Calculated properties

Calculations on ordered In$_{0.5}$Ga$_{0.5}$P (P3m1, no. 156) (biaxial ε$_{∥}$ = +0.75%, (0001) plane) with GFN1-xTB (tight binding) yield an energy relative to the unstrained structure of 1.146 meV/atom and a mean in-plane stress σ$_{∥}$ (positive = tensile) of 1.039 GPa. With DFT (PBEsol), we obtain for ordered CuGa$_{0.5}$Al$_{0.5}$S$_{2}$ (I$\bar{4}$, no. 82) an E$_{form}$ of -0.7 eV per atom. With DFT (PBEsol), we obtain for chalcopyrite CuBSe$_{2}$ (at a pressure of 3 GPa) a theoretical lowest direct bandgap of 1.298 eV. Calculations on FePbTeO$_{6}$ (P$\bar{3}$1m, no. 162) with DFT (PBEsol) yield an average volume per atom of 15 Å³/atom. Calculations on C$_{2}$H$_{8}$ClN$_{5}$O (P$\bar{1}$, no. 2) (uniaxially strained by -4.5% along [001]) with r2SCAN+D3(BJ) yield a unit-cell edge length a of 6.275 Å, a cell length b of 6.215 Å, a cell parameter along the c axis of 8.360 Å, a D$_{calc}$ of 1.594 g/cc, an avg. NN distance r$_{NN}$ of 1.138 Å and a min. N–1NN distance of 1.017 Å. With r2SCAN meta-GGA, we obtain for LaNb2Al4 (I4/mmm) (remark: without LO-TO splitting) a highest phonon wavenumber at q = 0 (without LO–TO splitting) of 339 cm⁻¹. Calculations on ordered Hg$_{0.375}$Zn$_{0.625}$S$_{0.75}$Te$_{0.25}$ (P3m1, no. 156) with r2SCAN meta-GGA yield an average volume per atom of 24 Å³/atom. With DFT (PBEsol), we obtain for K$_{2}$SnHfSe$_{4}$ (P2/m, no. 10) (P2/m-type order, 46% pairs of dissimilar atoms) an average volume per atom of 27 Å³/atom. Calculations on CuAg3Mo2Te8 (F222) (+2% biaxial strain in the (010) plane, other dimensions held) with BEEF-vdW (remark: doubtful: the gap is so narrow that the bands may be crossed or inverted) yield a theoretical lowest direct bandgap of 0.298 eV. With PBEsol+DMFT, we obtain for Cr$_{3}$WTi$_{2}$C$_{6}$ (C2/m, no. 12) (uniaxial ε_[010] = -4.5%, ε$_{⊥}$ = 0) a largest screened d-shell local moment in the paramagnetic phase of 0.802 μ_B, a largest equal-time local magnetic moment of any d shell of 2.038 μ_B and a m*/m$_{band}$ of 1.697. With r2SCAN+rVV10, we obtain for Ru$_{4}$Co$_{2}$PtNi (Amm2, no. 38) a DOS near E$_{F}$ (about ±0.2 eV) of 0.975 states/eV per atom, a degree of spin polarisation around E$_{F}$ of 13.25 % and a largest atomic spin magnetic moment of 1.868 μ_B. With revTPSS, we obtain for C$_{4}$H$_{12}$Br$_{6}$O$_{4}$Ta$_{2}$ (P$\bar{1}$, no. 2) (biaxial ε$_{∥}$ = -1.5%, (001) plane) a theoretical lowest direct bandgap of 2.678 eV. Calculations on KIBr$_{2}$ (P6$_{3}$/mmc, no. 194) with r2SCAN meta-GGA yield a hole effective mass (harmonic mean over directions) of 1.994 m_e, an elastic constant C$_{11}$ of 8.64 GPa, an elastic constant C$_{12}$ of 6.15 GPa, an elastic constant C$_{13}$ of 9.53 GPa and an elastic constant C$_{33}$ of 24.58 GPa. Calculations on paramelaconite (Cu$_{4}$O$_{3}$) (biaxial ε$_{∥}$ = -1.6%, (110) plane) with HSE06 hybrid DFT (remark: doubtful) yield a theoretical energy gap of 1.8 eV. Experiment gives Cu4O3 (I41/amd) an optical gap of 1.37 eV (the onset of strong absorption, above a weaker tail, at room temperature, by optical absorption, on a film). Calculations on Ga2Al4P5As (P3m1) (-1.5% biaxial strain in the (0001) plane) with r2SCAN+D3(BJ) yield an energy relative to the unstrained structure of 6.190 meV/atom and a mean in-plane stress σ$_{∥}$ (positive = tensile) of -3.198 GPa. Calculations on Co$_{4}$Au$_{5}$ (I4/mmm, no. 139) with SevenNet-0 (machine-learned potential) yield a lowest zone-center optical phonon frequency (negative if imaginary) of 38.89 cm⁻¹.